Calculated properties

1. TlReOCl₅ (C2, #5): r2SCAN+rVV10 volume 24.0 Å^3/atom
2. ordered BiGa₀.₅Al₀.₅O₃ (Cm, #8): r2SCAN+rVV10 volume 12.3 Å^3/atom
3. Na₂Si(BO₃)₂ (R3̄, #148): r2SCAN+rVV10 volume 9.1 Å^3/atom
4. Li₅NS (P4/mmm, #123): r2SCAN+rVV10 volume 10.7 Å^3/atom
5. baddeleyite-type NbON (P2₁/c, #14): DFT-PBE volume 10.9 Å^3/atom [measured: volume = 10.65 Å³/atom (diffraction)]
6. YCo₃P₂ (P6/mmm, #191): DFT-r2SCAN volume 13.1 Å^3/atom
7. Nb₃V₃O₁₃ (Cm, #8): DFT-r2SCAN volume 12.8 Å^3/atom
8. (SOBr₂)(SO₂Cl₂) (P1̄, #2): r2SCAN+D4 volume 24.3 Å^3/atom
9. Tl₂PbF₆ (P3̄m1, #164): DFT-HSE06 volume 18.6 Å^3/atom
10. BaPa₂O₆ (P6₃/mmc, #194): DFT-r2SCAN volume 14.9 Å^3/atom
11. MgS (F-43m): r2SCANh volume 22.6 Å^3/atom [measured: MgS (Fm-3m): volume = 17.61 Å³/atom (diffraction)]
12. CaY₂HfO₆ (R3, #146): DFT-HSE06 volume 13.9 Å^3/atom
13. MgFeGe (Pnma, #62): DFT-r2SCAN volume 16.3 Å^3/atom
14. Sn₂Ge₅Te₂I₁₀ (P3̄m1, #164): r2SCAN+rVV10 volume 35.3 Å^3/atom
15. KTiTe2 (R3m): r2SCAN+rVV10 volume 29.0 Å^3/atom
16. PdPt₄Ga₃ (Cmmm, #65): DFT-PBE volume 15.2 Å^3/atom
17. GeF2 (P212121): r2SCAN+rVV10 volume 15.2 Å^3/atom [measured: volume = 16.73 Å³/atom (diffraction)]
18. SrCaGe (Pnma): DFT-r2SCAN volume 34.0 Å^3/atom [measured: volume = 30.77 Å³/atom (diffraction)]
19. orthorhombic NiGe: r2SCAN+rVV10 volume 13.1 Å^3/atom [measured: volume = 13.40 Å³/atom (diffraction)]
20. NaSbF₆ (Fm3̄m, #225): DFT-r2SCAN volume 18.0 Å^3/atom [measured: volume = 17.13 Å³/atom (diffraction)]
21. CsPF₆ (P6₃/mmc, #194): DFT-r2SCAN volume 16.9 Å^3/atom
22. TiNb₂Sn (Ama2, #40): DFT-PBE volume 18.6 Å^3/atom
23. KPtAs (P2₁3, #198): r2SCAN+rVV10 volume 24.6 Å^3/atom
24. HgTe (Pnma, #62): DFT-r2SCAN volume 35.2 Å^3/atom [measured: HgTe (F-43m): volume = 33.70 Å³/atom (diffraction)]